When Al<sub>4</sub>PAs<sub>2</sub>Sb in I-42m is calculated with GFN1-xTB (tight binding) (remark: without LO-TO splitting), the ω<sub>max</sub>(Γ) is 416 cm^-1.

We ran r2SCAN+D3(BJ) on Ga<sub>2</sub>In<sub>2</sub>Se<sub>3</sub>Te in Cm (-1% equibiaxial strain in (100)) (remark: without LO-TO splitting) and found that its ω<sub>max</sub>(Γ) is 285 cm^-1.

We ran GGA-PBEsol on cadmium silicon phosphide (CdSiP<sub>2</sub>) in I-42d (under an applied pressure of 2 GPa) (remark: without LO-TO splitting) and found that its ω<sub>max</sub>(Γ) is 493 cm^-1.

We ran r²SCAN on In<sub>3</sub>Ga<sub>5</sub>N<sub>6</sub>As<sub>2</sub> in P3m1 (remark: without LO-TO splitting) and found that its ω<sub>max</sub>(Γ) is 760 cm^-1.

We ran HSE on BiIrTi in F-43m (remark: without LO-TO splitting) and found that its ω<sub>max</sub>(Γ) is 210 cm^-1.

When K<sub>4</sub>RbCsTe<sub>2</sub>H<sub>2</sub> in I4/mmm (uniaxially strained by -4.5% along [110]) is calculated with r2SCAN+D3(BJ)-ATM (remark: without LO-TO splitting), the ω<sub>max</sub>(Γ) is 890 cm^-1.

When Y2Ni2Te in P-6m2 (+2% biaxial strain in the (0001) plane) is calculated with r²SCAN (remark: without LO-TO splitting), the ω<sub>max</sub>(Γ) is 209 cm^-1.

We ran r²SCAN on 15R-silicon carbide (+1.6% biaxial strain parallel to (11-20), zero out-of-plane strain) (remark: without LO-TO splitting) and found that its ω<sub>max</sub>(Γ) is 908 cm^-1. In experiments on unstrained SiC (15R, R3m), the highest zone-centre phonon is 965 cm⁻¹ (Raman).

We ran GGA-PBEsol on KCs<sub>2</sub>Cl<sub>3</sub> in P-3m1 (remark: without LO-TO splitting) and found that its ω<sub>max</sub>(Γ) is 160 cm^-1.

We ran PET-MAD-S 1.6 (machine-learned potential) on HfTiCSi in Pmn21 (remark: doubtful: it relaxed to a cell whose proportions differ from the given one's by over 8%; without LO-TO splitting) and found that its ω<sub>max</sub>(Γ) is 615 cm^-1.

When In<sub>3</sub>SbSe<sub>2</sub> in I4/mmm (uniaxially strained by +2.4% along [110]) is calculated with r²SCAN (remark: without LO-TO splitting), the ω<sub>max</sub>(Γ) is 157 cm^-1.

When CdMg<sub>5</sub>S<sub>6</sub> in C2/m is calculated with r²SCAN (remark: without LO-TO splitting), the ω<sub>max</sub>(Γ) is 338 cm^-1.

We ran r²SCAN on Ta2PtAl3 in P3m1 (remark: without LO-TO splitting) and found that its ω<sub>max</sub>(Γ) is 359 cm^-1.

We ran r²SCAN on Al1 Ga1 In2 P3 Sb1 in Cm, monoclinic (-1% biaxial strain in the (001) plane) (remark: without LO-TO splitting) and found that its ω<sub>max</sub>(Γ) is 390 cm^-1.

When BeCdZn2Se4 in Pmm2 is calculated with PET-OMat-S (machine-learned potential) (remark: without LO-TO splitting), the ω<sub>max</sub>(Γ) is 480 cm^-1.

We ran rVV10 on tetradymite-type Sb2SeTe2 in R-3m (+6.75% shear strain between [1-100] and [0001]) (remark: without LO-TO splitting) and found that its ω<sub>max</sub>(Γ) is 168 cm^-1. As measured, unstrained Sb2SeTe2 (rhombohedral tetradymite-type, R-3m) has a highest zone-centre phonon of 168 cm⁻¹ (300 K, polarised micro-Raman).

We ran HSE on NiV<sub>2</sub> in Fmmm (+2% biaxial strain parallel to (010), zero out-of-plane strain) (remark: without LO-TO splitting) and found that its ω<sub>max</sub>(Γ) is 288 cm^-1.

We ran GGA-PBEsol on Ti3Ir2NiZn3 in P-62m (remark: without LO-TO splitting) and found that its ω<sub>max</sub>(Γ) is 290 cm^-1.

We ran r²SCAN on orthorhombic tungsten trioxide in Pbcn (under an applied pressure of 6 GPa) (remark: without LO-TO splitting) and found that its ω<sub>max</sub>(Γ) is 1088 cm^-1.

We ran HSE on Al7NP6 in I-4m2 (on the lattice of Ga7NP6) (remark: without LO-TO splitting) and found that its ω<sub>max</sub>(Γ) is 546 cm^-1.

We ran r²SCAN on Mn<sub>3</sub>CrHf<sub>2</sub> in R-3m (uniaxially strained by +1.5% along [1-100]) (remark: doubtful; without LO-TO splitting) and found that its ω<sub>max</sub>(Γ) is 337 cm^-1.

We ran r2SCAN+D3(BJ) on chlorogermane (GeH<sub>3</sub>Cl) in Cmc2<sub>1</sub> (under an applied pressure of 6 GPa) (remark: without LO-TO splitting) and found that its ω<sub>max</sub>(Γ) is 2322 cm^-1.

We ran LDA on PtHfSi in F-43m (remark: without LO-TO splitting) and found that its ω<sub>max</sub>(Γ) is 267 cm^-1.

We ran GGA-PBEsol on CdPb<sub>6</sub>STe<sub>6</sub> in R3m (+1.5% equibiaxial strain in (0001)) (remark: without LO-TO splitting) and found that its ω<sub>max</sub>(Γ) is 180 cm^-1.